First-principles data

cubic TaAs (space group Fm$\bar{3}$m, cubic) / SevenNet-l3i5 (machine-learned potential) / volume: 18 Å³ per atom
rocksalt BaTe, [001] axis strained uniaxially by +2.4% / PBE / static k value: 14
rhombohedral SnGe$_3$Si$_{12}$ (space group R3m, rhombohedral), +0.75% isotropic strain within the (0001) plane / PBEsol / volume: 22 Å³ per atom
rhombohedral CuAlTi$_2$O$_6$ (space group R3, rhombohedral) / PBE (remark: doubtful) / hole effective mass m$_h$* harmonically averaged over directions: 4.862 m_e
Cd2SeTe (space group Cm) / HSE06@PBE / calculated smallest direct gap: 1.121 eV
hexagonal ZrN (space group P6$_3$/mmc, hexagonal), fixed NbN cell / PW91 / average DOS within approximately ±0.2 eV of the Fermi level: 0.312 states/eV per atom / avg. Fermi velocity v$_F$: 5.078 10⁵ m/s
orthorhombic In$_2$GaPAs$_2$ (space group Imm2, orthorhombic) / LDA / volume: 25 Å³ per atom
monoclinic MgAlSe$_2$I (space group P2/m, monoclinic) / PBEsol / cell length a: 4.609 Å / b: 3.693 Å / lattice constant c: 8.067 Å / theoretical density: 4.136 g/cm^3 / average nearest-neighbor distance ⟨d$_{NN}$⟩: 2.593 Å / β angle of the conventional unit cell: 100.6 deg
WMoAsP (space group Pmm2), +1.5% uniaxial strain along [010] / PBE / cell length a: 3.271 Å / b: 13.38 Å / lattice constant c: 5.676 Å / theoretical density: 10.31 g/cm^3 / average nearest-neighbor distance ⟨d$_{NN}$⟩: 2.505 Å / shortest W–neighbor distance in the first coordination shell: 2.465 Å
rhombohedral AgAlTe$_2$ (space group R$\bar{3}$m, rhombohedral) / LDA / average DOS within approximately ±0.2 eV of the Fermi level: 0.374 states/eV per atom / avg. Fermi velocity v$_F$: 5.258 10⁵ m/s
gamma-ZrH, at p = 3 GPa / r2SCAN / volume: 13 Å³ per atom [experimental value: ZrH (P42/mmc) at ambient pressure: volume = 13.01 Å³/atom (diffraction)]
tetragonal In$_2$GaAlN$_4$ (space group I$\bar{4}$, tetragonal), [100]–[001] shear strain: +3% / SevenNet-0 (machine-learned potential) / strain energy E$_s$: 4.087 meV per atom / shear stress component: 3.249 GPa
hexagonal Ru$_6$Ge$_2$Si (space group P$\bar{6}$, hexagonal) / PBEsol / cell length a: 6.137 Å / lattice constant c: 3.818 Å / theoretical density: 10.40 g/cm^3 / average nearest-neighbor distance ⟨d$_{NN}$⟩: 2.404 Å / shortest Ru–neighbor distance in the first coordination shell: 2.316 Å / longest Ru bond length in the first coordination shell: 2.986 Å
trigonal WTaS$_2$Se$_2$ (space group P3m1, trigonal) / PBE+D3(BJ) / enthalpy of formation: -0.9 eV atom⁻¹
InB$_2$N$_3$, two-dimensional (2D) nanosheet, uniaxial strain of +3% in the sheet plane, transverse to the shortest primitive vector, no Poisson relaxation / LDA / strain energy E$_s$: 18.93 meV per atom / σ$_{2D}$ (uniaxial, tensile positive): 5.811 N/m
tetragonal YSc$_2$N$_3$ (space group P4/mmm, tetragonal), ε$_{biax}$ = +1.5% in the (100) plane, all other strains zero / PBEsol / strain energy E$_s$: 7.384 meV per atom / average in-plane stress (tensile positive): 6.790 GPa